Calculated properties

NbB3 (R-3m) by r2SCAN (remark: without LO-TO splitting) → highest optical phonon frequency at Γ 853 cm-1
Y2RhSi (No. 38) by HSE06 → cell volume per atom 21.9 A^3/atom
Al5P3As2 (R3m), -1.2% biaxial strain in the (0001) plane by GFN1-xTB (tight binding) → elastic strain energy 2.932 meV per atom, average in-plane normal stress (+ tensile, − compressive) -1.863 GPa
TiN (titanium nitride), ε_biax = +0.5% in the (001) plane by PBEsol+DMFT → largest long-lived d-shell local moment in the paramagnetic state 0.045 Bohr magnetons, largest unscreened (instantaneous) d-shell local moment 1.427 Bohr magnetons, quasiparticle mass enhancement factor m*/mb 1.191
ScZrZn2 (No. 123) by MS1 → DOS near EF (about ±0.2 eV) 0.840 states/eV per atom, mean Fermi speed 2.611 10⁵ m/s
ordered Rb0.5K0.5LiSe (No. 99), ε_biax = -1.5% in the (110) plane by PBEsol (remark: without LO-TO splitting) → highest optical phonon frequency at Γ 369 cm-1
ordered Al0.5In0.5N (No. 115), +2% axial strain in the [100] direction by SOGGA11 → elastic strain energy 3.107 meV per atom, uniaxial tensile stress (negative in compression) 3.821 GPa
Ga5N3Sb2 (No. 160) by PBEsol → heat of formation -0.20 eV atom⁻¹
TaW3B4 (No. 25) by PBEsol → cell volume per atom 10.5 A^3/atom
Ti2Al (No. 189) by HSEsol → DOS near EF (about ±0.2 eV) 0.366 states/eV per atom
Pd2InF8 (No. 12), +0.5% axial strain in the [010] direction by PET-MAD-S 1.6 (machine-learned potential) → lowest optical phonon frequency at Γ (imaginary shown as negative) 69.26 cm-1
ordered Sn1.5Si1.5N4 (No. 166) by PBEsol → heat of formation -0.43 eV atom⁻¹
La4Se3O4 (No. 38), ε_biax = -1.6% in the (010) plane by r2SCAN → largest O–ligand distance in the first coordination shell 2.441 Å, εzz (z normal to the (010) plane) 1.032 %
Cs2TeS2 (No. 36) by r2SCAN → heat of formation -1.03 eV atom⁻¹
Al3BN2Sb2 (No. 8) by HSE06 → lowest optical phonon frequency at Γ (imaginary shown as negative) 80.46 cm-1
BeHg3S4 (No. 121) by WC → calculated minimum vertical band gap 0.369 eV
Sr2RhZn (No. 160) by LDA → cell volume per atom 29.3 A^3/atom
LiAgGa2Se4 (No. 82) by PBEsol → elastic constant C13 40.82 GPa, elastic constant C33 60.39 GPa, elastic constant C44 24.81 GPa, polycrystalline Poisson's ratio ν (Hill average) 0.332, polycrystalline longitudinal elastic wave velocity vl 3.783 km s⁻¹, polycrystalline transverse sound velocity 1.896 km s⁻¹
NaGeCl3 (No. 161), under biaxial strain of +2.25% in the (0001) plane, other dimensions fixed by PBEsol (remark: without LO-TO splitting) → highest optical phonon frequency at Γ 295 cm-1
Nb4PdAg (No. 65), at the lattice parameters of Zr4PdAg by r2SCAN → lowest optical phonon frequency at Γ (imaginary shown as negative) -194.9 cm-1
Ga2S3 (gallium(III) sulfide) (No. 148) by PBEsol → cell volume per atom 18.5 A^3/atom [experimental value: Ga2S3 (Cc): volume = 21.34 Å³/atom (294 K, diffraction)]
Ca2Sn3 (No. 71) by HSE06 → lowest optical phonon frequency at Γ (imaginary shown as negative) 51.87 cm-1
V4FeMo3 (No. 69) by HSE06 → cell volume per atom 13.5 A^3/atom
CrAu2Pd (P4/mmm) by HSE12 → lowest optical phonon frequency at Γ (imaginary shown as negative) 96.95 cm-1